{"formula": "Sc2Rh4TlAl", "sg": "#123", "xc": "vdW-DF3-opt1", "V/N [Å3/atom]": 15.6}
{"formula": "TlSbF8", "sg": "Amm2", "xc": "WC", "remark": "doubtful: it relaxed to a cell whose proportions differ from the given one's by over 8%", "V/N [Å3/atom]": 13.8}
{"formula": "In6AlGaAs8", "sg": "Amm2", "xc": "DFT (PBEsol)", "V/N [Å3/atom]": 26.8}
{"formula": "CaZnGe", "sg": "#194", "xc": "SevenNet-l3i5 (machine-learned potential)", "V/N [Å3/atom]": 22.2}
{"formula": "LaFe3O4", "sg": "#223", "xc": "r2SCAN meta-GGA", "V/N [Å3/atom]": 12.2}
{"formula": "Hg2CuTi-type Mn2CoGe", "xc": "MACE-MPA-0 (machine-learned potential)", "V/N [Å3/atom]": 11.9}
{"formula": "BaAgSi6", "sg": "#123", "xc": "DFT (PBEsol)", "V/N [Å3/atom]": 19.1}
{"formula": "WMnFeZn", "sg": "#216", "xc": "r2SCAN meta-GGA", "remark": "doubtful", "V/N [Å3/atom]": 13.6}
{"formula": "L12 FePd3", "sg": "#221", "case": "under 5 GPa", "xc": "HSE06 hybrid DFT", "V/N [Å3/atom]": 14.1}
{"formula": "CoAuSn6", "sg": "#148", "xc": "DFT (PBEsol)", "V/N [Å3/atom]": 23.5}
{"formula": "Cd2Mg3S3Se2", "sg": "Imm2", "case": "+0.8% biaxial strain in the (010) plane", "xc": "r2SCAN meta-GGA", "V/N [Å3/atom]": 25.2}
{"formula": "BaCo2F6", "sg": "P-31m", "xc": "DFT (PBEsol)", "V/N [Å3/atom]": 15.4}
{"formula": "Ir3Fe3Cu2", "sg": "#65", "xc": "HSE06 hybrid DFT", "V/N [Å3/atom]": 13.2}
{"formula": "Ti3NbC2N2", "sg": "#160", "case": "ε_[11-20] = -3%, uniaxial", "xc": "r2SCAN meta-GGA", "V/N [Å3/atom]": 10.0}
{"formula": "InVO4-V", "case": "+2% isotropic strain within the (100) plane", "xc": "DFT (PBEsol)", "V/N [Å3/atom]": 11.2, "experiment": "unstrained InVO4 (Cmcm): volume 13.53 Å³/atom (diffraction)"}
{"formula": "RbLiPb2S3", "sg": "#8", "xc": "HSE12s+SOC", "V/N [Å3/atom]": 32.3}